First-principles data

ideal beta-cristobalite BeF₂; DFT-HSE06; mean atomic volume: 15.1 Å³ per atom [measured: BeF2 (P6222): volume = 12.43 Å³/atom (diffraction)]
AcCsSiS₄ (P2₁2₁2₁); HSEsol; mean atomic volume: 28.8 Å³ per atom
Rb2MnF5 (P4/mmm); DFT-HSE06; mean atomic volume: 19.6 Å³ per atom
ThCr2Si2-type Co₂TlS₂; DFT-r2SCAN; mean atomic volume: 18.8 Å³ per atom [measured: volume = 18.13 Å³/atom (diffraction)]
MgB₂F₈ (P3̄m1); vdW-DF-cx; mean atomic volume: 12.2 Å³ per atom
AuAgS (Cmcm); r2SCAN+rVV10; mean atomic volume: 20.2 Å³ per atom
Pt₃BrCl₅ (P2₁); r2SCAN+rVV10; mean atomic volume: 23.3 Å³ per atom
ScRbSe₂ (C2/c); r2SCAN+rVV10; mean atomic volume: 33.1 Å³ per atom
NbHfLuO₆ (P1); DFT-r2SCAN; mean atomic volume: 11.7 Å³ per atom
Mn₃CdS₄ (Cmmm); DFT-r2SCAN; mean atomic volume: 18.1 Å³ per atom
HgIn2Te4 (I-42m); HSEsol; mean atomic volume: 34.2 Å³ per atom [measured: HgIn2Te4 (I-4): volume = 33.81 Å³/atom (diffraction)]
Ca2Pt2AlH2 (C2/c), no spin; DFT-r2SCAN; mean atomic volume: 18.6 Å³ per atom
Ir₂CoGdB₂ (Cmmm); DFT-r2SCAN; mean atomic volume: 12.5 Å³ per atom
Na₃InP₂O₈ (C2/m); DFT-r2SCAN; mean atomic volume: 11.8 Å³ per atom [measured: Na3InP2O8 (P21/m): volume = 11.85 Å³/atom (diffraction)]
ZnCo₄Fe₆Zr (P4̄m2); DFT-PBE; mean atomic volume: 12.3 Å³ per atom
PaTc2Sn (Fm-3m); DFT-r2SCAN; mean atomic volume: 18.6 Å³ per atom
RuMnP (P6̄2m); DFT-PBE; mean atomic volume: 13.2 Å³ per atom
AlNaS₂ (I4/mcm); HSEsol; mean atomic volume: 19.4 Å³ per atom
NiLa₂O₄ (P4/nmm); r2SCAN+U; mean atomic volume: 14.2 Å³ per atom [measured: NiLa2O4 (Cmce): volume = 13.47 Å³/atom (diffraction)]
Br₂Cl₅I (P1); rev-vdW-DF2; mean atomic volume: 30.7 Å³ per atom
LiBiTe2 (R-3m); r2SCAN+rVV10; mean atomic volume: 29.4 Å³ per atom
BiTl₂NaF₆ (C2/m); r2SCAN+rVV10; mean atomic volume: 17.4 Å³ per atom
PdAlO2 (R-3m); DFT-r2SCAN; mean atomic volume: 10.4 Å³ per atom
ScCuPb (Pnma); DFT-r2SCAN; mean atomic volume: 20.0 Å³ per atom